DFT results

We ran HSE on MgLa2SnO6 (space group R-3) (+2.4% uniaxial strain along [0001], other dimensions held) (remark: without LO-TO splitting) and found that its highest phonon wavenumber at q = 0 (without LO–TO splitting) is 670 cm^-1. Measurements on unstrained MgLa2SnO6 (P21/c) find a highest zone-centre phonon of 668.6 cm⁻¹ (powder, Raman). We ran PET-OMat-S (machine-learned potential) on Co2PtPdSi2 (space group P4mm, No. 99) (+1.5% uniaxial strain along [110]) (remark: without LO-TO splitting) and found that its highest phonon wavenumber at q = 0 (without LO–TO splitting) is 420 cm^-1. We ran GGA-PBEsol on WTa2Mo3 (space group Cmm2) (remark: without LO-TO splitting) and found that its highest phonon wavenumber at q = 0 (without LO–TO splitting) is 255 cm^-1. We ran r²SCAN on GdVO4 (space group P4/nbm, No. 125) (-2% uniaxial strain along [110]) (remark: without LO-TO splitting) and found that its highest phonon wavenumber at q = 0 (without LO–TO splitting) is 820 cm^-1. Measurements on unstrained GdVO4 (I41/a) find a highest zone-centre phonon of 830 cm⁻¹ (Raman).